Computed values

compound & symmetry & system & theory & remark & result & measured \\
\hline
Cr$_4$OS$_3$I$_4$ & Pmm2 & - & HSE06 & - & largest atomic spin magnetic moment 3.165 Bohr magnetons & - \\
cubic SrVO3 & Pm-3m & no spin & PW91 & doubtful: it includes the strain energy of another functional's geometry & energy relative to the ferromagnetically initialized configuration 11.17 meV per V atom & - \\
Ga$_2$S$_2$Te & I4$_1$md & biaxially strained by +0.8% in the (001) plane & LDA & doubtful & hole eff. mass (directional harmonic avg.) 1.660 m0 & - \\
Sb$_2$GaAs$_3$ & P3m1 & - & SevenNet-l3i5 (machine-learned potential) & - & volume per atom 33 Å³/atom & - \\
HfTi$_2$C$_3$ & C2/m & ε_[100] = -2%, uniaxial & PBE & - & E(ε) − E(0) 5.978 meV per atom; uniaxial tensile stress (negative in compression) -8.089 GPa & - \\
orthorhombic LiMnO$_2$ & - & biaxially strained by +1% in the (010) plane & r2SCAN & - & a 2.826 Å; cell length b 4.512 Å; unit-cell edge length c 5.767 Å; D$_{calc}$ 4.240 g/cm³; mean NN distance 1.958 Å; shortest O nearest-neighbour distance 1.909 Å & LiMnO2 (Pmmn): a = 2.804, b = 4.576, c = 5.758 Å (diffraction, on the paper's own axes); unstrained LiMnO2 (orthorhombic, Pmmn): density 4.2 g/cm³ \\
BaSrHf2O6 & P4/mmm & -0.5% biaxial strain in the (001) plane & PBE & - & calculated VBM–CBM gap 3.7 eV & - \\
rutile GeO$_2$ & - & at 2.5 GPa & PBE+D3 & - & volume per atom 10 Å³/atom & GeO2 (P42/mnm) at ambient pressure: volume 9.23 Å³/atom (diffraction) \\
Fe3Co2Ni & Cmmm & +0.75% biaxial strain in the (010) plane & PBE & - & a 3.937 Å; cell length b 11.65 Å; unit-cell edge length c 3.027 Å; D$_{calc}$ 8.229 g/cm³; mean NN distance 2.457 Å; shortest Co nearest-neighbour distance 2.443 Å & - \\
CsICl$_2$ & R-3m & applied [0001]–[1-100] shear of +1.5% & PBEsol & - & minimum optical phonon frequency ω$_{min}$ at the Γ point (imaginary modes negative) 41.88 cm⁻¹ & - \\
ordered Hf$_{0.5}$Zr$_{0.5}$O$_2$ & P2$_1$/m & - & PBEsol & - & volume per atom 11 Å³/atom & - \\
Zr$_3$Mo$_3$CN$_5$ & P3m1 & - & PBE & - & D$_{calc}$ 7.944 g/cm³; mean NN distance 2.206 Å; a 3.171 Å; unit-cell edge length c 15.45 Å; mean Zr-site bond distance (CN = 6) 2.271 Å & - \\
TaSiC$_2$ & P6$_3$mc & ε_[1-100] = -1.5%, uniaxial & PBEsol & - & a 3.158 Å; unit-cell edge length c 11.08 Å; D$_{calc}$ 8.013 g/cm³; mean NN distance 1.945 Å; shortest Ta nearest-neighbour distance 2.033 Å; longest Ta–X distance (X = first-shell neighbor) 2.156 Å & - \\
AgTaO$_3$ & R-3c & ε_[0001] = +1.5%, uniaxial & PBEsol & - & average electron effective mass 0.45 m0 & - \\
Ge2BiGaTe5 & P3m1 & +2% uniaxial strain along [1-100] & rev-vdW-DF2 & - & volume per atom 29 Å³/atom & - \\
HfTaSi$_2$ & Pmmm & - & MACE-MPA-0 (machine-learned potential) & - & polycrystalline shear modulus in the Voigt-Reuss-Hill approximation 54.15 GPa; isotropic Young's modulus in the Voigt–Reuss–Hill (VRH) scheme 144.3 GPa; ν$_{VRH}$ 0.333; aggregate compressional wave velocity V$_P$ 4.554 km s⁻¹; transverse wave speed c$_T$ in a polycrystalline solid 2.281 km s⁻¹; Debye temperature Θ$_D$ from the average sound velocity 298.8 K & - \\
Ga5Cl9 & R-3c & at 6 GPa & LDA & - & average electron effective mass 0.46 m0 & - \\
MnS & Cmc21 & - & PBEsol & doubtful & average electron effective mass 1.19 m0 & - \\
ordered Ge$_{0.625}$Si$_{0.375}$ & R3m & biaxially strained by -1.5% in the (0001) plane & PET-OMat-S (machine-learned potential) & - & E(ε) − E(0) 5.425 meV per atom; direction-averaged in-plane stress σ$_{ip}$ (positive for tension) -2.642 GPa & - \\
VNbO$_4$ & P2$_1$ & +3% [100] uniaxial strain, lateral dimensions fixed & SevenNet-0 (machine-learned potential) & - & E(ε) − E(0) 4.911 meV per atom; uniaxial tensile stress (negative in compression) 4.673 GPa & - \\
Ag$_{10}$Cu$_2$Sn$_3$Sb & Pm & - & revPBE+D3(BJ) & - & calculated VBM–CBM gap 0.0 eV & - \\
ZrMo$_3$Si$_4$ & Pmm2 & - & PET-OMat-S (machine-learned potential) & doubtful: it relaxed to a cell whose proportions differ from the given one's by over 8% & volume per atom 16 Å³/atom & - \\
In$_2$AlPSb$_2$ & P3m1 & - & PET-OMAD-S (machine-learned potential) & - & volume per atom 30 Å³/atom & - \\
In$_2$AlNAs$_2$ & Cm & - & PET-OMAD-S (machine-learned potential) & - & minimum optical phonon frequency ω$_{min}$ at the Γ point (imaginary modes negative) 66.54 cm⁻¹ & - \\
AlBN$_2$ & P3m1 & - & PBEsol+SOC & - & calculated VBM–CBM gap 3.8 eV & - \\
Sr$_5$Rh$_{10}$Ni$_4$B$_{10}$ & Fmmm & - & PBE & - & largest atomic spin magnetic moment 0.000 Bohr magnetons & - \\
Sc$_3$BN$_4$ & Pm & - & PBEsol & - & average electron effective mass 0.87 m0 & - \\
AuPd3 & Pm-3m & on the lattice of AuCu3 & PBE & doubtful & density of states within about 0.2 eV of the Fermi energy 1.108 states/eV per atom & - \\
NaInGeS$_4$ & P6$_3$ & - & PBE & - & a 6.429 Å; unit-cell edge length c 11.93 Å; D$_{calc}$ 2.633 g/cm³; mean NN distance 2.372 Å; shortest S nearest-neighbour distance 2.201 Å; longest S–X distance (X = first-shell neighbor) 2.471 Å & - \\
Cr3Co2Si & Fd-3m & - & PBE & - & largest atomic spin magnetic moment 0.810 Bohr magnetons & - \\
ZnC$_2$S$_4$ & P2$_1$/c & ε_[001] = -1.5%, uniaxial & r²SCAN+D3(BJ) & - & a 6.287 Å; cell length b 6.132 Å; unit-cell edge length c 7.465 Å; D$_{calc}$ 2.825 g/cm³; mean NN distance 1.724 Å; shortest S nearest-neighbour distance 1.675 Å & - \\
NbP & I41md & -3% biaxial strain in the (100) plane & PET-MAD-S 1.6+D3(BJ) (machine-learned potential) & - & volume per atom 15 Å³/atom & - \\